Calculated properties

CsScGeBr6 in P312, at 4 GPa by r²SCAN (remark: without LO-TO splitting) => highest-frequency Γ mode without LO–TO splitting 274 cm⁻¹
ordered PbS$_{0.6}$Se$_{0.4}$ in R$\bar{3}$m, -1.5% uniaxial strain along [0001] by SevenNet-l3i5 (machine-learned potential) (remark: without LO-TO splitting) => highest-frequency Γ mode without LO–TO splitting 224 cm⁻¹
GeTiN$_{2}$O in I4mm by AM05 (remark: without LO-TO splitting) => highest-frequency Γ mode without LO–TO splitting 869 cm⁻¹
Cs$_{3}$Au$_{2}$I in P4/mmm by PBEsol (remark: without LO-TO splitting) => highest-frequency Γ mode without LO–TO splitting 81 cm⁻¹
YHBr$_{2}$ in P6$_{3}$/mmc by HSE06+D3 (remark: without LO-TO splitting) => highest-frequency Γ mode without LO–TO splitting 1131 cm⁻¹
1T-VS$_{2}$, +2.4% uniaxial strain along [11-20] by rVV10 (remark: without LO-TO splitting) => highest-frequency Γ mode without LO–TO splitting 383 cm⁻¹; vs experiment: unstrained VS2 (P-3m1): highest zone-centre phonon 390 cm⁻¹ (powder, 5 K, far-infrared absorption in a CsI pellet)
HfNbCSn in P6$_{3}$mc by PBEsol (remark: without LO-TO splitting) => highest-frequency Γ mode without LO–TO splitting 621 cm⁻¹
Cs$_{2}$KRhCl$_{6}$ in Fm$\bar{3}$m by PBEsol (remark: without LO-TO splitting) => highest-frequency Γ mode without LO–TO splitting 327 cm⁻¹
BaCaO2 in P63/mmc by r²SCAN (remark: without LO-TO splitting) => highest-frequency Γ mode without LO–TO splitting 498 cm⁻¹
NbMo3Se7Te in P3m1, at 4.5 GPa by r2SCAN+D3(BJ) (remark: without LO-TO splitting) => highest-frequency Γ mode without LO–TO splitting 352 cm⁻¹
KAg$_{2}$SbSe$_{4}$ in I$\bar{4}$2m, -1% biaxial strain in the (100) plane by MACE-MPA-0 (machine-learned potential) (remark: without LO-TO splitting) => highest-frequency Γ mode without LO–TO splitting 214 cm⁻¹
FeB-type HfSi in Pnma, +1.5% biaxial strain in the (100) plane by HSE06 (remark: without LO-TO splitting) => highest-frequency Γ mode without LO–TO splitting 392 cm⁻¹